Computed values

Within rigid-ion Morse (force field), MgZn5O6 in Cm, #8 (-1% [100] uniaxial strain) is found to have a cell volume per atom of 11.7 A^3/atom.
Within r2SCAN, MgCd2Se3 in P21, #4 (-0.5% [010] uniaxial strain) is found to have a cell volume per atom of 27.9 A^3/atom.
CuFe in P-6m2, #187 was studied in PBEsol, where its cell volume per atom equals 11.2 A^3/atom.
Within PBE, Cr3P in I-4, #82 (remark: doubtful) is found to have a cell volume per atom of 11.6 A^3/atom.
AlB5P6 in Amm2 (at 1 GPa) was studied in GFN1-xTB (tight binding), where its cell volume per atom equals 16.7 A^3/atom.
Within PET-OMAD-S (machine-learned potential), rutile MgF2 (-0.8% [110] uniaxial strain) is found to have a cell volume per atom of 10.9 A^3/atom. Measurements on unstrained MgF2 (P42/mnm) find a volume of 10.88 Å³/atom (diffraction).
CdZnSSe in P3m1, #156 (+2% (0001) biaxial strain) was studied in PET-OMat-S (machine-learned potential), where its cell volume per atom equals 25.5 A^3/atom.
TaRu2N3 in P-3m1, #164 (at 9 GPa) was studied in r2SCAN, where its cell volume per atom equals 9.8 A^3/atom.
Within PBEsol, AlBN2 in P3m1, #156 (-1.5% (0001) biaxial strain) is found to have a cell volume per atom of 8.0 A^3/atom.
Ho2Pr2Ni13B4 in Cmmm, #65 was studied in PBE, where its cell volume per atom equals 13.7 A^3/atom.
Pb2ZrSnO6 in P4/mmm, #123 was studied in PBE, where its cell volume per atom equals 14.5 A^3/atom.
LiCl in Fm-3m, #225 (at 3 GPa) was studied in r2SCAN+D3(BJ) (remark: doubtful), where its cell volume per atom equals 14.9 A^3/atom. Experimentally, LiCl (Fm-3m) at ambient pressure has a volume of 17.00 Å³/atom (diffraction).